Calculated properties

Ba3OSe2 (space group P-3m1)
functional: MS0
ΔE_f: -2.3 eV/atom

monoclinic zirconium molybdate (space group C2/c)
functional: r2SCAN
static dielectric constant ε_0: 14

TiNb2Mn3 (space group P4/mmm)
functional: PBEsol+SOC
net magnetization: 0.1 Bohr magnetons per atom

Ba4ZnCd3Sn4 (space group Imm2)
functional: r2SCAN
average distance from Cd to its 3 nearest neighbors: 2.842 Å

gamma′-Ni3Al (space group Pm-3m), +0.8% biaxial strain in the (001) plane
functional: EAM (force field)
lowest optical-branch frequency at the BZ center (negative for an imaginary mode): 213.2 1/cm

NbCu2 (space group Immm)
functional: HSE06
ΔE_f: 0.1 eV/atom

CaCuPtSi2 (space group I-4m2), +1.2% (001) biaxial strain
functional: r2SCAN
average volume per atom: 17 Å³ per atom

Cs3LuBrCl5 (space group P1)
functional: r2SCAN
m_e*: 0.45 m_0

Pb2Zn3STe4 (space group R3m)
functional: r2SCAN
volumetric mass density: 5.881 g cm⁻³
average nearest-neighbor distance ⟨d_NN⟩: 2.671 Å
unit-cell parameter a: 4.255 Å
unit cell dimension c: 62.29 Å
average distance from the Pb site to its 4 nearest neighbors: 3.156 Å

MgTiNi2 (space group Fm-3m), on the lattice of MgZrNi2
functional: HSE06
DOS near E_F (about ±0.2 eV): 0.216 states/eV per atom
spin polarisation in the vicinity of the Fermi level: 99.97 %
highest spin magnetic moment among all atomic sites: 0.992 μB

SiSe2 (space group Ibam), at 4 GPa
functional: TASK
computed E_gap: 2.4 eV
experiment: SiSe2 (phase not stated) at ambient pressure: band gap 2.4 eV

Zr2RuVN4 (space group P3m1), keeping the Zr2NbVN4 lattice
functional: vdW-DF
DOS near E_F (about ±0.2 eV): 0.568 states/eV per atom

Zr2VC2N (space group I4/mmm)
functional: MACE-MPA-0 (machine-learned potential)
compression modulus: 242 GPa

GaAlB2N4 (space group R3m), at a pressure of 5 GPa
functional: optB86b-vdW
average volume per atom: 8 Å³ per atom

rubidium dibromoiodide (space group P63/mmc), keeping the KIBr2 lattice
functional: r2SCAN
computed E_gap: 2.1 eV

ScAl2B6 (space group P6/mmm)
functional: HSE06
average volume per atom: 9 Å³ per atom

Li2TaNbO6 (space group Amm2)
functional: HSE06
computed smallest direct gap: 5.079 eV

alpha-tin monosulfide, at a pressure of 1.5 GPa
functional: r2SCAN50
computed E_gap: 2.9 eV
experiment: SnS (orthorhombic, Pnma) at ambient pressure: band gap 1.07 eV (ceramic)

Au2AsPS8 (space group C2)
functional: PBEsol
lowest optical-branch frequency at the BZ center (negative for an imaginary mode): 63.63 1/cm

MgNbVO2F8 (space group Cm), ε_[100] = +3.6%, uniaxial
functional: MACE-MPA-0+D3(BJ) (machine-learned potential)
E_strained − E_unstrained: 3.092 meV atom⁻¹
stress along the uniaxial loading direction (positive for tension): 1.607 GPa

InGaNAs (space group R3m), -3% biaxial strain in the (0001) plane
functional: N12
remark: without LO-TO splitting
ω_max(Γ): 561 1/cm

Cs2SnH6 (space group Fm-3m)
functional: r2SCAN
m_e*: 0.42 m_0

Al4BAs3Sb2 (space group R3m)
functional: r2SCAN
average volume per atom: 24 Å³ per atom

paramontroseite vanadium dioxide (space group Pnma), +1% (001) biaxial strain
functional: r2SCAN
lowest optical-branch frequency at the BZ center (negative for an imaginary mode): -68.51 1/cm